First-principles data

Within DFT (PBEsol), a TiNbRu2(110) slab in #225 (8.7 Å thick film) is found to have an E_surf of 2.4 J/m^2.

Measurements on undoped Ba2ZrTiO6 (alloy, Pm-3m) find a band gap of 3.3 eV (diffuse reflectance). A Hf dopant on a Zr site (Hf_Zr) in Ba2ZrTiO6 in #99 (1 out of 4) was studied in DFT (PBE), where its calculated maximum gap around the Fermi energy equals 2.338 eV and its calculated electronic gap between occupied and empty levels equals 2.338 eV.

CaPbHf2O6 in #121 was studied in LDA+U, where its calculated energy gap equals 3.3 eV.

Within DFT-LDA, a SnGe2Se3(010) slab in #8 (4.0 Å thick film) (remark: doubtful: it includes the strain energy of another functional's geometry) is found to have an E_surf of 0.3 J/m^2.